Q: What does r2SCAN give for Ag$_2$HgSnS$_2$TeSe (P1, triclinic)?
A: The average distance d$_{avg}$ from Te to the 4 nearest atoms is 2.798 Å.

Task: estimate the MACE-MPA-0+D3(BJ) (machine-learned potential) result for CaAl$_2$Te$_2$Se$_2$ (Pnc2, orthorhombic).
Answer: lowest optical phonon frequency at Γ (imaginary shown as negative) 44.34 cm^-1

Q: What does r2SCANh give for ZnZrO$_3$ (R3c, rhombohedral)?
A: The theoretical smallest direct gap is 5.280 eV.

Task: estimate the LDA result for CuSnBi (F$\bar{4}$3m, cubic).
Answer: bulk elastic modulus 76 GPa

Task: estimate the r2SCAN+D3(BJ)-ATM result for CdBi$_2$HfO$_6$ (R3, rhombohedral).
Answer: theoretical smallest direct gap 3.587 eV

Q: What does r2SCAN give for Zr6CN5 (P-31m)?
A: The DOS within ~0.4 eV of E$_F$ is 0.255 states/eV per atom.

Task: estimate the r2SCAN result for MoPt$_2$ (I4/mmm, tetragonal) (lattice fixed to that of TaPt$_2$).
Answer: mean nearest-neighbor separation 2.771 Å and Mo-site bond length averaged over the 10 nearest neighbours 2.782 Å

Q: What does PBEsol give for Ag2SrI4 (C2/m)?
A: The hole eff. mass (directional harmonic avg.) is 0.728 m₀.

Task: estimate the N12 result for BeOsSi (I4mm).
Answer: total (electronic + ionic) dielectric constant 33

Task: estimate the LDA result for Nb$_2$IrAl$_3$ (P6$_3$/mmc, hexagonal).
Answer: theoretical E$_{gap}$ 0.0 eV

Q: What does LDA give for Hf$_4$AuGaN$_2$ (P$\bar{6}$m2, hexagonal) (remark: doubtful: it includes the strain energy of another functional's geometry)?
A: The formation energy from the elements is -1.3 eV/atom.

Task: estimate the PBEsol result for Zn$_3$CdS$_4$ (P$\bar{4}$3m, cubic).
Answer: atomic volume 20 Å3/atom

Task: estimate the LDA result for β-InSe (P6$_3$/mmc, hexagonal) ([1$\bar{1}$00] axis strained uniaxially by +1%).
Answer: atomic volume 28 Å3/atom

Q: What does r2SCAN+rVV10 give for HfTi$_4$S$_{10}$ (C2/m, monoclinic)?
A: The Ti-site bond length averaged over the 6 nearest neighbours is 2.428 Å.

Task: estimate the PBEsol result for BeCd$_4$Se$_5$ (I$\bar{4}$, tetragonal).
Answer: Θ$_D$ (elastic) 215.1 K

Q: What does r2SCAN+D3(BJ) give for tetragonal ZrO$_2$ (+1.5% shear deformation between [100] and [001])?
A: The lowest optical phonon frequency at Γ (imaginary shown as negative) is 115.0 cm^-1, the average high-frequency dielectric constant is 5.084 and the static refractive index n(0) averaged over directions is 2.255.
Measurements on ZrO2 (tetragonal, P42/nmc) find a refractive index of 2.05 (film, visible region, approximate). Measurements on unstrained ZrO2 (tetragonal, P42/nmc) find an electronic permittivity of 4.9 (orientation average).

Q: What does HSE06 give for CaGe (Cmcm)?
A: The DOS within ~0.4 eV of E$_F$ is 0.321 states/eV per atom and the maximum zone-centre vibrational frequency of the computational cell is 222.8 cm^-1.

Q: What does PBEsol give for ZrSbSe (Immm) (remark: without LO-TO splitting)?
A: The highest optical phonon frequency at Γ is 250 cm^-1.

Task: estimate the SevenNet-0 (machine-learned potential) result for InAl$_3$P$_3$Sb (P3m1, trigonal) (remark: without LO-TO splitting).
Answer: highest optical phonon frequency at Γ 409 cm^-1

Task: estimate the SevenNet-0 (machine-learned potential) result for Cd$_3$Hg$_2$SeTe$_4$ (R3m, rhombohedral).
Answer: formation energy from the elements -0.4 eV/atom

Q: What does r2SCAN give for Ca$_6$PtAg (Amm2, orthorhombic) (+2.25% axial strain along [010] at fixed cross-section)?
A: The theoretical E$_{gap}$ is 0.0 eV.

Task: estimate the r2SCAN+SOC result for In3Al2P4Sb (R3m) (remark: doubtful: it includes the strain energy of another functional's geometry).
Answer: formation energy from the elements -0.4 eV/atom

Q: What does vdW-DF3-opt2 give for HfNbO4 (I-4m2) (16 GPa)?
A: The atomic volume is 12 Å3/atom.

Task: estimate the SevenNet-l3i5 (machine-learned potential) result for Ga$_4$PAsSb$_2$ (R3m, rhombohedral).
Answer: formation energy from the elements -0.2 eV/atom

Task: estimate the SCAN result for Ga$_2$Al$_2$P$_3$N (R3m, rhombohedral) (remark: doubtful: it includes the strain energy of another functional's geometry).
Answer: formation energy from the elements -0.5 eV/atom

Q: What does r2SCAN give for W$_3$N (P6$_3$22, hexagonal) (lattice fixed to that of Ti$_3$N)?
A: The DOS within ~0.2 eV of E$_F$ is 0.490 states/eV per atom.

Q: What does HSE06 give for Ca3SiO (Imma) (-3.6% uniaxial strain along [010], other dimensions held)?
A: The theoretical E$_{gap}$ is 0.3 eV.
Experimentally, unstrained Ca3SiO (Imma) has a band gap of 0.87 eV (powder, diffuse reflectance).

Task: estimate the PBEsol+D3(BJ) result for I$_4$BrCl (P1, triclinic) (remark: doubtful: it includes the strain energy of another functional's geometry).
Answer: formation energy referenced to the P1 phases of I$_2$Br and I$_2$Cl 1.196 meV per atom

Q: What does rVV10 give for Hf2S2SeTe (P3m1)?
A: The bulk elastic modulus is 34 GPa.

Task: estimate the PBEsol result for HfIr (Cmmm, orthorhombic).
Answer: DOS within ~0.4 eV of E$_F$ 0.618 states/eV per atom and maximum zone-centre vibrational frequency of the computational cell 184.3 cm^-1

Task: estimate the r2SCAN result for MgRhCu$_2$ (P4/mmm, tetragonal).
Answer: product of resistivity and electron mean free path in the ab plane 9.324 10⁻¹⁶ Ω m² and ρλ along the c-axis 9.360 10⁻¹⁶ Ω m²

Q: What does LDA give for InAsS$_3$Se (P1, triclinic)?
A: The formation energy from the elements is -0.3 eV/atom.